Bulk modulus: theory against experiment

Pb2SnO4 (Pbam)
- calculated, r2SCAN+rVV10: 51 GPa
- lab: 36 GPa (orthorhombic ambient phase, high-pressure powder X-ray diffraction)

B2 NiAl (Pm-3m)
- calculated, HSE: 172 GPa
- calculated, PBE0: 172 GPa
- calculated, DFT-LDA: 185.4 GPa
- lab: 158 GPa

TlS (R-3m)
- calculated, r2SCAN+rVV10: 49.7 GPa
- lab: 47.5 GPa (α-NaFeO2 type (TlS II), polycrystal, 298 K, high-pressure X-ray diffraction)

Ni3Sn-type CeAl3
- calculated, GGA-PBE: 68 GPa
- lab: 46 GPa

Gd3Ga5O12 (Ia-3d)
- calculated, PBE0: 172 GPa
- calculated, DFT-LDA: 182 GPa
- calculated, GGA-PBE: 151 GPa
- lab: 168 GPa (garnet, single crystal, from measured elastic constants, Brillouin scattering)

thiourea (CH4N2S) (Pnma)
- calculated, r2SCAN+rVV10: 12 GPa
- lab: 8 GPa (single crystal, 293 K, from the Brillouin elastic constants of Benoit & Chapelle)
- lab: 7.68 GPa (at 273 K, from ultrasonic elastic constants, on a single crystal)

w-BN (P63mc)
- calculated, GGA-PBEsol: 386.3 GPa
- calculated, GGA-PBE: 372.2 GPa
- calculated, DFT-LDA: 402.1 GPa
- lab: 400 GPa (wurtzite, 300 K)
- lab: 375 GPa (wurtzite)
- lab: 410 GPa (wurtzite)

rock-salt SrSe (Fm-3m)
- calculated, GGA-PBEsol: 45.44 GPa
- calculated, DFT-LDA: 50.06 GPa
- calculated, HSE: 43.4 GPa
- lab: 45.2 GPa (powder)